First-principles data

- AsCd₂I, freestanding sheet: rSCAN E_vac − E_VBM 4.40 eV
- gallium nitride: GW (G₀W₀@PBE) calculated energy gap 2.62 eV; vs measured: band gap 3.4 eV (wurtzite, at Γ)
- tetragonal perovskite PTO: PBE volume per atom 14.1 Å³/atom; vs measured: volume 12.66 Å³/atom (90 K, diffraction)
- gallium antimonide, +0.8% strain applied along the [001] axis: PBEsol volume per atom 28.6 Å³/atom
- Cs₂F₆InTl in No. 225: LDA calculated energy gap 3.78 eV
- H3OCl, sheet: WC E_vac − E_VBM 7.47 eV
- AuScTe₂ in No. 160: PBE lowest zone-centre optic mode frequency (negative when imaginary) 17.86 cm⁻¹
- GeSSe₃Sn in No. 156, +2% strain applied along the [1-100] axis: revPBE+D3(BJ) (remark: doubtful: it relaxed to a cell whose proportions differ from the given one's by over 8%) volume per atom 22.5 Å³/atom